Calculated properties

HSE06 predicts that CuPbI3 [R3m] has a calculated direct band gap of 2.10 eV.

r2SCAN gives RbTa(AsO4)2 [P-3] a ΔE_f of -2.00 eV atom⁻¹.

r2SCAN predicts that InScRb2O4 [P2/m] has an average volume per atom of 15.1 Å^3/atom.

VASP (PBEsol) gives GaAs:Zn ([Zn] = 10^17 cm⁻³, growth temperature 900 °C, anion share 0.75) a log₁₀(p/cm⁻³) of 17.00, a base-10 logarithm of the compensating charge per cubic centimeter of 15.43, a log₁₀ solid solubility (cm⁻³) of 20.86 and a supersaturation in energy terms of -1.53 eV.

PBE predicts that the (0 0 1) facet of Ir2Mo4Ba3P6 [I4/mmm] (another cut) has an E_surf of 0.73 J m⁻².

r2SCAN predicts that the (1 0 0) facet of RhLaGe3 [I4mm] has an E_surf of 1.03 J m⁻².

r2SCAN predicts that Si: the Si(001) surface with 2 F added, structure b76416 has an energy relative to the initial configuration of -0.53 eV.

Our DFT code (PBE) predicts that the Na-segregated Σ11 (113) Au GB has a grain-boundary energy γ_GB of 0.062 J m⁻², a work of separation W_sep of 1.50 J m⁻², a segregation energy of the least strongly bound solute atom of -0.075 eV and a grain boundary expansion of 0.551 Å.

r2SCAN gives CdCa2Br6 [R-3] a m_h* along the heaviest direction of 5.21 m_e, a VB1–VB2 splitting at the VBM of 0.21 eV, a smallest splitting between the lowest and next conduction bands near the conduction band minimum of 1.95 eV, a minimum splitting between the top two valence bands near the VBM of 0.09 eV, an energy separation between the CBM and the opposite-spin conduction band edge of 0.00 eV and an abs(E_v↑ − E_v↓) of 0.00 eV.

r²SCAN+rVV10 gives PtKBr3 [P21/c] a net spin moment of 0.00 Bohr magnetons per atom.

r2SCAN gives CuHfLi2 [P4/nmm] a mass per unit volume of 5.93 g/cm^3, a cohesive energy (E_coh) of 3.40 eV atom⁻¹ and a density of states at the Fermi energy of 0.45 per eV per atom.

r2SCAN predicts that RhTh2 [I4/mcm] has an average volume per atom of 25.7 Å^3/atom.

r2SCAN gives LaCu2Sn2 [P4/nmm] an average volume per atom of 21.5 Å^3/atom. When it is measured, the volume is 20.94 Å³/atom (diffraction).

r²SCAN+rVV10 gives the (001) surface of CsRbCu4O3 [C2/m] an E_surf of 0.26 J m⁻².

PET-MAD corrected by r²SCAN, by classical dynamics gives lithium tellurate [P2/c] (element: Li, temperature: 600, vacancies: 2) an activation energy for Li diffusion with 2% Li vacancies from MD with a DFT-corrected potential of 0.43 eV.

VASP (PBEsol with hybrid band edges) gives WSe2, doped with 10^18.5 cm⁻³ Nb, grown at 800 °C with anion share 0 and 10^−4 bar of hydrogen, annealed at 675 °C a log₁₀(p/cm⁻³) of 17.77, an acceptor level E_A of 0.139 eV, a log₁₀ solid solubility (cm⁻³) of 20.34 and a supersaturation in energy terms of -0.820 eV.

HSE06 with spin-orbit coupling gives Mg3Nb6O9F2 [P-3m1] a calculated VBM–CBM gap of 0.00 eV.

r²SCAN+rVV10 predicts that the (0001) facet of LaTlTeSe [P3m1] has an E_surf of 0.38 J m⁻².

r2SCAN predicts that the (0 0 1) facet of Ta3Ba2Li2O10 [I4/mmm] has an E_surf of 0.84 J m⁻².

r²SCAN+rVV10 gives TlI2 [P-3m1] a ΔE_f of -0.38 eV atom⁻¹.

Our DFT code (r²SCAN) gives SnS, doped with 10^19.6 cm⁻³ Na, grown at 500 °C with anion share 0 a log₁₀(p/cm⁻³) of 19.65, an acceptor level E_A of 0.00141 eV, a base-10 logarithm of the compensating charge per cubic centimeter of 15.04 and a supersaturation in energy terms of -0.283 eV.

r2SCAN predicts that W3CuS4 [P-1] (no spin) has a calculated VBM–CBM gap of 0.00 eV.

r2SCAN gives TaSr3NaO6 [R-3c] a ΔE_f of -3.05 eV atom⁻¹.

r2SCAN gives caustic soda [Pnma] a net spin moment of 0.00 Bohr magnetons per atom.

r²SCAN+D4 gives Bi2LaO4Br [P4/mmm] a mass per unit volume of 7.94 g/cm^3 and an E_compound − E_competing phases of -69 meV/atom.

r2SCAN gives LaZrN2 [I41/amd] a calculated VBM–CBM gap of 0.00 eV.

r2SCAN predicts that Pa3Ni2B2N3 [I4/mmm] has a ΔE_f of -1.25 eV atom⁻¹.

r²SCAN+rVV10 gives NiCaGe [Pnma] an average volume per atom of 17.6 Å^3/atom.

Our DFT code (PBE-D3) predicts that GeF2(OEt)2, 200 °C has a ΔE_r on the oxide surface of -0.10 eV, a log10 of the selectivity ratio in favor of oxide of -0.56, a log₁₀ of the exposure needed for conformal coating of the hole (Pa·s) of 4.31 and a base-10 logarithm of the coverage fraction on the slower surface of -0.24.

VASP (LDA) predicts that 33-nm-thick silicon with 4×10²⁰ P atoms/cm³ on a wafer with 5×10¹⁸ Ga atoms/cm³ following heat treatment at 1180 °C for 0.001 s has a dopant drive-in distance of 2.27 nm, a resistance per square of 156 Ω/sq, a junction abruptness of 0.549 nm/decade and an active doping level at the surface of 32.3 10¹⁹ cm⁻³.

VASP (PBEsol with hybrid band edges) predicts that WS2, doped with 10^19 cm⁻³ Ta, grown at 900 °C with anion share 0 (remark: in holes, at the solubility limit) has a common logarithm of the doping limit per cubic centimetre of 19.92.

r2SCAN predicts that NiVP [Pnma] has an average volume per atom of 11.5 Å^3/atom.